Simulation summary

compound; space group; case; method; volume [Å³ per atom]; experimental value
monoclinic InAl3P2Sb2; Cm; -; HSE06; 26; -
Sr3CuAg2As3; R32; -; HSE06; 25; -
hexagonal Na2SeS; P6_3mc; -; r²SCAN; 24; -
TiMoSi2C4; P3m1; at 4 GPa; r²SCAN; 11; -
YScIn2N4; P4mm; -; AM05; 13; -
K2TeBr4I2; I4/m; -; PET-MAD-S 1.6 (machine-learned potential); 37; -
LuMoO4Br; P-1; -; r²SCAN; 17; -
PdTeO3; P21/m; -; r²SCAN+rVV10; 15; -
tetragonal TiSnTe; P4/nmm; -; r²SCAN; 22; -
trigonal Ga3Al3P2Sb4; P3m1; [11-20] axis strained uniaxially by +1.5%; LDA; 26; -
rhombohedral potassium hexafluoroplatinate(V) (KPtF6); R-3; -; SevenNet-l3i5 (machine-learned potential); 15; -
orthorhombic TiIr; Cmmm; (001) plane strained biaxially by +0.75%; HSE06; 15; unstrained TiIr (P4/mmm): volume 14.74 Å³/atom (diffraction)
tetragonal YTeBr; P4/nmm; -; vdW-DF2; 30; -
rhombohedral Ru2Pt3; R-3m; -; r²SCAN; 15; -
rhombohedral Al4NP3; R3m; -; r²SCAN+D3(BJ)-ATM; 18; -
rhombohedral ScAs3S6; R3m; -; HSE06+D3(BJ); 19; -